Computed values

Crystal	Space group	System	Method	Result	measured
Al(SCN)Cl₂	#26	-	r2SCAN+rVV10	E_form -0.90 eV per atom	-
Lu2UO6	Immm	temperature: 300	Boltzmann equation in PET-OMat, on a structure that the potential relaxed and DFT didn't	ratio of coherences' conductivity κC to total lattice thermal conductivity at room temperature (Boltzmann equation, machine-learned force field) 13 %; relative contribution of four-phonon processes to the scattering of heat-carrying modes at room temperature, from the Boltzmann transport equation with a machine-learned potential 6 %; phonon mean free path at 50% cumulative lattice thermal conductivity at room temperature (BTE, machine-learning potential) 15.0 nm	-
Li₂PdAs	#216	-	r2SCAN	V/N 13.8 Å³ per atom	-
Ca₂N	#164	-	PBEsol	V/N 23.3 Å³ per atom	Ca2N (R-3m): volume = 24.02 Å³/atom (298 K, diffraction)
Ra₂BiF₇	#8	-	r2SCAN	density 7.13 g/cm³; signed distance to the hull of all other phases (positive above) 58 meV per atom; cohesive energy 4.61 eV per atom	-
Lu₃SnC	#221	-	phonons alone in PBEsol, at 300 K	300 K mean free path of conduction electrons 8.3 nm	-
TiGe₂N₄	#148	-	r2SCAN	density 4.57 g/cm³; cohesive energy 5.10 eV per atom	-
ScZrP	#62	-	r2SCAN	flat-surface solar absorptance 48 %; Q_LSP (−ε′/ε″) at 633 nm 0.00; reflectance at 633 nm 48 %; 633 nm reflectivity contrast between light polarizations 7 points; ratio of the second-largest to the largest principal plasma energy 1	-
PdSiS	#29	-	r2SCAN	net magnetization 0.00 μB/atom	-
CuNiCr₂O₆	#146	-	r2SCAN+U	largest site-resolved magnetic moment 2.11 μB; saturation magnetisation μ_0M_s 0.12 T	-
α-SnO	-	-	HSE06+D3	theoretical Eg 0.00 eV	band gap = 0.7 eV
Cs₂SrHgBr₆	#87	-	r2SCAN+rVV10	maximum zone-center phonon frequency without the nonanalytic correction 171 1/cm; Raman shift of the most intense peak 171 1/cm; dS/dΩ of the strongest Raman line with ω > 50 cm⁻¹ 174.1 10⁻⁹ per cm and steradian; total Raman scattering efficiency above 50 cm⁻¹ (excluding LO modes) 466.0 10⁻⁹ per cm and steradian; integrated intensity of the dominant Raman line normalised to the sum over all lines above 50 cm⁻¹ (LO lines excluded) 37 %	-
GaRhO₃	#12	-	r2SCAN	net magnetization 0.00 μB/atom	-
LiLaSbAs	#129	-	r2SCAN	E_form -1.16 eV per atom	-
YGa2	P6/mmm	-	r2SCAN+rVV10, for the best-conducting or the mean polarisation	lowest plasmon energy ħω_p (highest-conductivity or averaged polarization) 14.16 eV	-
KSrF₃	#161	-	r2SCAN	E_form -3.65 eV per atom	-
Be₂TiN₂	#164	-	r2SCAN	V/N 7.6 Å³ per atom	-
NaMn₂AuAs₂	#107	-	r2SCAN+rVV10	largest site-resolved magnetic moment 3.84 μB; saturation magnetisation μ_0M_s 0.00 T; energy of the lowest non-ferromagnetic order relative to the ferromagnetic state -469 meV per magnetic atom	-
Pa₂Re₃Al₉	#63	-	r2SCAN, quasi-harmonic to first order	r²SCAN orientation-averaged coefficient of linear thermal expansion at room temperature 8.1 ×10⁻⁶ K⁻¹; r2SCAN average linear TEC in the range 300–1000 K 8.9 ×10⁻⁶ K⁻¹; thermodynamic Gruneisen parameter γth at room temperature from the r2SCAN meta-GGA 1.59; r2SCAN thermal pressure coefficient at room temperature 3.47 MPa/K	-
KGeH₃	#160	-	HSE06	theoretical Eg 3.60 eV	-
ZrSnO4	Pmn21	-	r2SCAN+rVV10	V/N 12.4 Å³ per atom	-
CaGeI₄	#11	-	r2SCAN+rVV10	net magnetization 0.00 μB/atom	-
Hf₃GeO₈	#121	gap: G0W0	the Bethe-Salpeter equation (on r2SCAN's bands)	Bethe-Salpeter binding energy Eb of the first singlet exciton 0.768 eV; E(first bright exciton) − E(S1) 199 meV; splitting between the lowest singlet and the first non-dark singlet 0.000 meV; total oscillator strength of the lowest bright exciton 1.29 per nm³; oscillator strength of the first bright exciton along its strongest polarization direction 3.9 per nm³; ΔEST 44.9 meV	-
NiCuAl₂	#225	-	r2SCAN	density 5.97 g/cm³; signed distance to the hull of all other phases (positive above) 22 meV per atom; cohesive energy 4.40 eV per atom; total DOS at the Fermi energy 0.22 per eV per atom	-
Sr₂Nb₂O₇	#4	-	r2SCAN	density 5.17 g/cm³; signed distance to the hull of all other phases (positive above) -10 meV per atom; cohesive energy 6.51 eV per atom	Sr2Nb2O7 (Cmc21): density = 5.1 g/cm³ (X-ray density)
FePtP₆	#12	-	r2SCAN	density 5.87 g/cm³; signed distance to the hull of all other phases (positive above) 6 meV per atom; cohesive energy 4.34 eV per atom	-
BaPt5	P6/mmm	-	r2SCAN	net magnetization 0.00 μB/atom	-
LiZrP₈	#2	-	PBEsol	V/N 18.7 Å³ per atom	-
Ni3HgSnS2	R-3m	-	r2SCAN	spin polarization P of the electric current (P < 0 for minority spin) 0.0 %	-
Li3MgPd2Ge2	I-42d	-	r2SCAN, from the optical spectrum	Drude plasma frequency 6.48 eV	-
SbSeBr	#62	-	HSE06	theoretical Eg 1.85 eV	band gap = 1.92 eV (single crystal, photoconductivity spectrum)
SrSnSeS	#25	-	r2SCAN+rVV10	theoretical min. direct gap 0.46 eV	-